First-principles data

We ran HSE06 on HgTeO4 [C2/c, #15] and found that its formation energy per atom is -0.70 eV per atom.

We ran Meep, on r²SCAN on the Mn-Co-Al compound MnCoAl5 [P4/mmm, #123] and found that its extinction ratio of the wire grid at 193 nm is 14.5 dB and its transmission of the wire grid at 193 nm is 33 %.

We ran HSE06 on Y2Sc2Ga2O [I4/mmm] and found that its thermal-conductivity-weighted median phonon mean free path at 300 K from HSE06 BTE calculations is 45.8 nm and its proportion of heat-carrying phonon scattering due to 4-phonon interactions at 300 K (Peierls-Boltzmann equation, HSE06 hybrid functional) is 9.0 %.

We ran r²SCAN+U+rVV10 on iron titanium oxide (Fe7Ti5O18) [P1, #1] and found that its net magnetization is 0.13 μ_B/atom.

We ran HSE06 on Hg8Te7Se [F-43m, #216] and found that its theoretical band gap is 0.00 eV.

We ran r²SCAN+DMFT at 600 K with a fixed double counting on the Mn-Fe compound Mn6Fe7 [C2/m, #12] (double counting: fixed, bands: r2scan, kelvin: 600, wavelength: 5000) and found that its band gap in the paramagnetic state (DMFT optics) is 0.0 eV, its 5000 nm optical reflectivity within DMFT is 86 %, its α(5000 nm) from DMFT is 33.8 per μm, its DMFT optical spectral weight below 0.5 eV relative to band theory is 56 %, its DMFT solar absorptance of a flat surface is 30.2 % and its T_vis of a 10 nm metal film from DMFT is 17 %.

We ran full matrix elements in PBEsol, on HSE06's bands on Ag2BeGeS4 [I-4, #82] and found that its hole mobility calculated with full matrix elements is 18 cm²/Vs.

We ran r²SCAN on barium arsenide (BaAs) [P-62m, #189] and found that its atomic volume is 36.4 Å³/atom.

When a (11-2) slab of Ca-Rh compound Ca4Rh3 [C2/c, #15] is calculated with r²SCAN, the specific surface energy is 0.91 J m⁻².

When a (001) slab of silver mercury indium telluride (AgHg2InTe4) [I-42m, #121] is calculated with r²SCAN, the specific surface energy is 0.13 J m⁻².

We ran r²SCAN, for the best-conducting or the mean polarisation on full-Heusler Co2TiSn (remark: above a zero of ε1 at 0.59 eV that is too damped to count) and found that its lowest plasmon excitation energy (polarization-averaged or polarized along the best-conducting direction) is 15.62 eV.

When La4Ga6O15 (Ima2) is measured, the volume is 13.54 Å³/atom (293 K, diffraction). We ran r²SCANh on lanthanum gallium oxide (La4Ga6O15) [Ima2, #46] and found that its atomic volume is 13.5 Å³/atom.

We ran r²SCAN on iron gallium silicide (Fe3GaSi2) [P-3m1, #164] and found that its theoretical band gap is 0.00 eV.

We ran Boltzmann equation in r²SCAN+rVV10 on SnGeTe2 [Pm, #6] and found that its proportion of κ_L due to wave-like phonon tunnelling at 300 K (Boltzmann equation, r2SCAN) is 3.65 %, its ratio of maximum to minimum directional lattice thermal conductivity at 300 K from the Boltzmann transport equation with the r2SCAN functional is 1.41, its r2SCAN BTE phonon thermal conductivity κ_ph in the direction of poorest heat conduction at 300 K is 2.08 W/mK, its mean relative phonon linewidth at 300 K (BTE, r2SCAN) is 2.44 % and its orientation-averaged phonon thermal conductivity at 300 K from r²SCAN Boltzmann transport calculations is 2.44 W/mK.

When a (041) slab of Mg-Au-Zn compound Mg3Au2Zn [Cmmm, #65] is calculated with r²SCAN, the E_vac − E_F is 3.85 eV.

We ran r²SCAN on a (010) slab of strontium silver silicide (SrAg4Si2) [Cmmm, #65] and found that its specific surface energy is 0.95 J m⁻².

We ran r²SCAN+rVV10 on MgHg2Te3 [Cc] and found that its max. principal κ_L (300 K, BTE, r2SCAN) is 0.50 W/mK.

When the Sm-Sn-Bi compound SmSnBi [Cmcm, #63] is calculated with r²SCAN+rVV10, with independent particles, the 193 nm k value of the film is 2.36 and the real part of the film's complex refractive index at 193 nm is 1.12.

We ran r²SCAN+rVV10 on scandium indium sulfide (Sc2InS) [P63/mmc, #194] and found that its ratio of the second-largest to the largest principal plasma energy is 1, its flat-surface solar absorptance is 45 %, its luminous transmittance in daylight (10 nm film) is 27 %, its plasmonic figure of merit −ε′/ε″ at 633 nm is 0.10, its reflectivity R(λ = 633 nm) is 57 % and its reflectance difference between polarizations at 633 nm is 2 points.

When MgTiN2 [R-3m] is calculated with r²SCAN+rVV10, the bulk modulus is 221 GPa.

When the (111) surface of Ba2SmSbO6 [Fm-3m] is calculated with r²SCAN, the specific surface energy is 1.54 J m⁻².

When CdAl4Sb4S [R3m, #160] is calculated with the Wannier-Mott model (on r²SCAN's masses and permittivity) (remark: by the Wannier-Mott model), the theoretical exciton binding energy included in the optical gap is 0.02 eV.

When the Nd-Ag-Zn compound NdAgZn2 [Pnma, #62] is calculated with r²SCAN, for the best-conducting or the mean polarisation (remark: above a zero of ε1 at 3.26 eV that is too damped to count), the lowest plasmon excitation energy (polarization-averaged or polarized along the best-conducting direction) is 12.04 eV.

We ran r²SCAN+rVV10 on a (101) slab of CuSi2P3 [Cc, #9] and found that its specific surface energy is 1.10 J m⁻².